DFT results

Task: estimate the DD-RSH-CAM result for Rb2CuAuO4 (Amm2).
Answer: theoretical VBM–CBM gap 5.19 eV

Task: estimate the hybrid DFT (HSE06) result for La4N2S2Se (C2/m).
Answer: theoretical VBM–CBM gap 2.18 eV

Task: estimate the PBE0 result for α-GeTe (R3m) (at 0.5 GPa).
Answer: theoretical VBM–CBM gap 1.34 eV
As measured, GeTe (R3m) at ambient pressure has an optical gap of 0.5 eV.

Q: What does r2SCAN+D3(BJ) give for Cs2SrCaBr6 (Fm-3m)?
A: The theoretical VBM–CBM gap is 4.99 eV.

Task: estimate the HISS result for MoNb2W3 (P4/mmm).
Answer: theoretical VBM–CBM gap 0.00 eV

Task: estimate the DFT (r2SCAN) result for NiSnF6 (R-3) (-1% uniaxial strain along [0001]).
Answer: theoretical VBM–CBM gap 3.08 eV

Task: estimate the hybrid DFT (HSE06) result for CuZn2Si (Pmm2) (on the lattice of CuZn2Al).
Answer: theoretical VBM–CBM gap 0.00 eV

Q: What does hybrid DFT (HSE06) give for CsKAuP (P21/m) (at 2 GPa)?
A: The theoretical VBM–CBM gap is 1.34 eV.

Q: What does hybrid DFT (HSE06) give for Sc2CuAgSe4 (Cm) (at 3 GPa)?
A: The theoretical VBM–CBM gap is 1.68 eV.

Task: estimate the WC+SOC result for Ga2BP3 (P3m1) (-2.25% biaxial strain in the (0001) plane).
Answer: theoretical VBM–CBM gap 0.51 eV

Task: estimate the DD-r2SCANH result for KO2Cl (C2/c).
Answer: theoretical VBM–CBM gap 7.63 eV

Task: estimate the DSH+SOC result for Sr2AlNbO6 (I4/m).
Answer: theoretical VBM–CBM gap 5.79 eV

Task: estimate the DFT (PBEsol) result for LaNiCuZn (R3m).
Answer: theoretical VBM–CBM gap 0.00 eV

Q: What does hybrid DFT (HSE06) give for Ag2SnGeBr6 (R3)?
A: The theoretical VBM–CBM gap is 3.59 eV.

Q: What does DFT (LDA) give for TiRhPtAl (I-4m2) (on the lattice of TiCoPtAl)?
A: The theoretical VBM–CBM gap is 0.00 eV.

Task: estimate the r2SCAN+D4 result for Li2O (Fm-3m) (+4.5% uniaxial strain along [001], other dimensions held).
Answer: theoretical VBM–CBM gap 5.60 eV
In experiments on unstrained Li2O (Fm-3m), the band gap is 8.0 eV.